First-principles data

Compound; Symmetry; System; Method; Remark; Result; measured
CuBiF4; R-3m; at 7.5 GPa; r2SCAN; -; change in volume -8.108 %; -
LaLuO3; P3m1; +0.8% [0001] uniaxial strain; AM05; -; "energy relative to the unstrained cell 0.290 meV/atom; uniaxial stress, positive in tension 0.876 GPa"; -
O4SiZr; P4/nbm; +3% shear deformation between [100] and [001]; PBEsol; doubtful; hole mass (harmonic mean over directions) 1.900 m_e; -
Ge3Si2Sn; P3m1; +2.4% [1-100] uniaxial strain; GFN1-xTB (tight binding); -; "energy relative to the unstrained cell 3.717 meV/atom; uniaxial stress, positive in tension 1.961 GPa"; -
B6Lu; Pm-3m; -; PBE; -; volume 10 Å³/atom; -
BrMg2P; P-6m2; +3% shear deformation between [1-100] and [11-20]; MACE-MPA-0+D3(BJ) (machine-learned potential); -; "energy relative to the unstrained cell -0.051 meV/atom; shear stress -0.030 GPa"; -
RuSi; P213; on the lattice of CoSi; PBE; -; computed smallest direct gap 0.280 eV; -
NbS3Se5W3; Cm; -1.5% [001] uniaxial strain; r2SCAN+rVV10; doubtful; density of states within about 0.4 eV of the Fermi level 0.254 states/eV per atom; -
Co2PbSb3O8; Ama2; -; r2SCAN; -; magnetic moment 0.0 μB/atom; -
As3Zn4; R-3m; -; PBEsol; -; "density 6.587 g/cm³; mean distance to the nearest neighbour 2.557 Å; lattice constant a 3.752 Å; lattice constant c 30.17 Å; mean distance from the Zn site to its first shell of neighbours 2.594 Å"; -
HfS4Zr; -; atomically thin sheet; PBEsol; -; lowest optical phonon at the zone centre (negative if imaginary) 56.92 cm⁻¹; -
Si; I-43m; uniaxially strained by +3.6% along [001], zero transverse strain; PBE; -; "lowest optical phonon at the zone centre (negative if imaginary) 121.1 cm⁻¹; mean electronic relative permittivity 12.22"; unstrained Si (diamond, Fd-3m): electronic permittivity 12
MgZnO2; P3m1; +1% biaxial strain in the (0001) plane; PBE; -; "lowest optical phonon at the zone centre (negative if imaginary) 132.4 cm⁻¹; mean electronic relative permittivity 3.793"; -
AlNi; R-3m; -; PBE; -; formation energy -0.4 eV/atom; AlNi (Pm-3m): formation enthalpy -117 kJ/mol, or -0.606 eV/atom
As3PSn6; R-3m; under 0.5 GPa; PBEsol; -; "lattice constant a 9.301 Å; lattice constant c 11.63 Å; density 5.533 g/cm³; mean distance to the nearest neighbour 2.820 Å; shortest distance from P to its first shell of neighbours 2.794 Å; longest distance from P to its first shell of neighbours 2.794 Å"; -
Al3As2Sb; P3m1; -; LDA; -; hole mass (harmonic mean over directions) 0.266 m_e; -
HfO5W; Pmn21; under 2.5 GPa; PET-MAD-S 1.6 (machine-learned potential); -; volume 14 Å³/atom; -
HfTiSn2O8; P3m1; +0.5% uniaxial strain along [0001]; PBE; doubtful; electron effective mass 2.65 m_e; -
Ge2SSe; R3m; -; HSE06@PBE; -; computed smallest direct gap 0.262 eV; Ge2SSe (alloy, Pnma): smallest direct gap 1.38 eV (polarised absorption and photoreflectance)
AsBCo3O7; Cm; -; PBE+U; -; "lattice constant a 9.929 Å; lattice constant b 13.20 Å; lattice constant c 4.986 Å; β of the conventional cell 119.5 °"; -
ZnSnSe2; Pm; -; PBEsol; without LO-TO splitting; highest zone-center phonon 210 cm-1; -
Cd4LaSr; F-43m; -; PET-MAD-S 1.6 (machine-learned potential); -; volume 26 Å³/atom; -
AsIn2P; P-4m2; -; r2SCAN; -; computed smallest direct gap 0.524 eV; -
AlFeLa2O6; P4/mmm; -; r2SCAN; doubtful; largest spin moment on one atom 2.339 μB; -
SnGe2SiO8; P2/m; +1% biaxial strain in the (001) plane, other dimensions held; PBEsol; -; "energy relative to the unstrained cell 2.876 meV/atom; mean in-plane stress, positive in tension 5.253 GPa"; -
AlInO3; R3; (0001) biaxial strain, ε = +0.75%; GLLB-SC; -; electron effective mass 0.35 m_e; -
HfMnO6Sr2; P4/mmm; +1.5% [100] uniaxial strain; PBEsol; not the ground state; "lattice constant c 7.774 Å; density 6.695 g/cm³; mean distance to the nearest neighbour 2.088 Å; shortest distance from O to its first shell of neighbours 1.829 Å; longest distance from O to its first shell of neighbours 2.058 Å; mean transverse strain -0.272 %"; -
ScPb2BiO6; Amm2; -; MACE-MPA-0 (machine-learned potential); -; formation energy -1.7 eV/atom; -
YAl3Ga2N6; P3m1; -2.4% biaxial strain in the (0001) plane; HSE06; -; computed smallest direct gap 1.814 eV; -
Ba2TiRuO6; Fm-3m; +4.5% shear strain between [110] and [001]; PBE; -; magnetic moment 0.2 μB/atom; -
B2Fe2Ga; Cmmm; -; MACE-MPA-0 (machine-learned potential); without LO-TO splitting; highest zone-center phonon 885 cm-1; -
Ca8CuO10Zn; R-3m; -; PBE; -; volume 13 Å³/atom; -